In experiments on SiO2 (quartz, P3121), the mean surface energy is 0.78 J/m² (powder). With PBE+D3, we obtain for the (0001) surface of α-quartz SiO2 in P3221 (7.3 Å film) (remark: doubtful: it includes the strain energy of another functional's geometry) a specific surface energy of 2.35 J m⁻².
As measured, NiTiO3 (R-3) has an ordered moment of 2.25 μB (ilmenite, for Ni). Calculations on ilmenite nickel titanium oxide in R-3 with GGA-PBEsol (remark: not the ground state) yield a largest atomic spin magnetic moment of 1.478 μ_B.
With rSCAN, we obtain for a neutral bismuth vacancy defect in Bi1 Na3 Se4 in I-43m (simulation box of 32 atoms) a theoretical width of the largest electronic gap close to E_F of 0.726 eV and a theoretical energy separation between the highest filled and lowest empty states of 0.000 eV.
Calculations on Al1 C1 Ta1 Ti1 in P-3m1 with GGA-PBEsol yield a lattice parameter along the a axis of 3.054 Å and a length of lattice vector c of 13.76 Å.
Calculations on In4 P3 Sb1 in I-42m with MACE-MPA-0 (machine-learned potential) yield an arithmetic mean of the Voigt and Reuss shear moduli of 23.98 GPa, a Hill Young's modulus E_H of 63.43 GPa, a C11 of 79.64 GPa, a C12 of 49.92 GPa, a C13 of 49.44 GPa and a C33 of 78.89 GPa.
Measurements on GaP0.75As0.25 (alloy, F-43m) find a band gap of 2.12 eV (300 K, indirect, single-crystal epitaxial film, optical measurement). With GGA-PBE, we obtain for a neutral gallium vacancy defect in As1 Ga4 P3 in P-43m (simulation box of 32 atoms) (remark: doubtful: the moment doesn't fit the electron count, so bands are partly filled on this k-mesh) a theoretical width of the largest electronic gap close to E_F of 0.929 eV and a theoretical energy separation between the highest filled and lowest empty states of 0.000 eV.
With GGA-PBE, we obtain for the chalcopyrite cadmium germanium arsenide(110) surface (film thickness 8.4 Å) an electron affinity of 4.34 eV.
With WC, we obtain for aluminum-site silicon (next to 4 Ag and 8 Al) in Ag1 Al3 in P4/mmm (16.7% Si-doped, under -1% (001) epitaxial strain) a density of states within about 0.4 eV of the Fermi energy of 0.362 states/eV per atom.
Calculations on Ga2 S1 Se1 in R3m with PBE+D3 yield a theoretical E_g^dir of 1.043 eV.
In experiments on Cs2PtF6 (Fm-3m), a = 9.055 Å (X-ray powder diffraction). Calculations on cesium hexafluoroplatinate(IV) in Fm-3m with GGA-PBEsol yield a lattice parameter along the a axis of 8.969 Å.
With PET-OMat-S+D3(BJ) (machine-learned potential), we obtain for a neutral Al vacancy (site 1 of 4) in ZnAl6SiN8 in Pm (32-atom cell, from the pure elements) a formation energy E_f of 9.47 eV.
With r²SCAN, we obtain for Hf3Rh3SiGe2 in P-6 a density of states within about 0.4 eV of the Fermi energy of 0.510 states/eV per atom.